| formula | symmetry | case | theory | volume [Å³ per atom] | expt. |
|---|---|---|---|---|---|
| hafnium titanium iron antimonide Hf2Ti3Fe8Sb3 | No. 221 | - | r²SCAN | 14.4 | - |
| In3AlO6 | R-3 | no spin | r2SCAN+U | 11.8 | - |
| Sc2Ge | I4/mmm | - | r²SCAN | 20.8 | - |
| barium molybdenum technetium oxide Ba4Mo2TcO12 | No. 166 | - | HSE | 13.8 | - |
| intermetallic Fe2RuAl3 | No. 123 | no spin | r²SCAN | 12.1 | - |
| strontium copper technetium oxide Sr7Cu4Tc6O21 | No. 13 | - | r2SCAN+U | 12.7 | - |
| Ti3As2O9 | No. 4 | no spin | r2SCAN+U+rVV10 | 12.8 | - |
| MgSiO2(CO3) | No. 1 | - | r2SCAN+rVV10 | 10.9 | - |
| dialuminum triselenide | No. 9 | no spin | r2SCAN+rVV10 | 24.8 | Al2Se3 (Cc): volume 24.63 Å³/atom (diffraction) |
| chromium titanium oxide Cr2TiO6 | No. 4 | - | r2SCAN+U | 9.8 | - |
| Sn4Si | P-6m2 | - | r²SCAN | 36.4 | - |
| Zr3NbWMoB2N4 | Amm2 | - | r²SCAN | 11.3 | - |
| FeScGeSe5 | No. 11 | - | r2SCAN+rVV10 | 24.4 | - |
| Ba2Mn2P3H | No. 63 | - | r²SCAN | 23.4 | - |
| LB4 | No. 110 | - | r²SCAN | 9.0 | volume 8.85 Å³/atom (diffraction) |
| nickel zirconium selenide NiZrSe5 | No. 11 | - | HSE06+D3 | 20.6 | - |
| Zr3Be4Si2 | P-62m | - | r²SCAN | 14.2 | - |
| Sr3Y2Sb4 | I-4 | - | r²SCAN | 33.9 | - |
| La2ZrO5 | Pnma | - | r²SCAN | 13.4 | - |
| NaMnAlO3 | R3m | - | r2SCAN+U | 10.4 | - |
| silver titanium sulfide Ag5TiS4 | No. 2 | - | r2SCAN+rVV10 | 20.2 | - |
| Nb2SiO4 | Fd-3m | - | r²SCAN | 10.8 | - |
| BeBPO4F2 | No. 43 | - | r2SCAN0 | 11.2 | - |
| bismuth molybdenum oxide BiMoO4 | No. 63 | - | r2SCAN+rVV10 | 13.4 | - |